Computed values

When pyrite-type NiP2 is calculated with r²SCAN, the formation energy per atom is -0.42 eV/atom. When NiP2 (C2/c) is measured, the formation enthalpy is -129 kJ/mol (powder, thermochemical tables).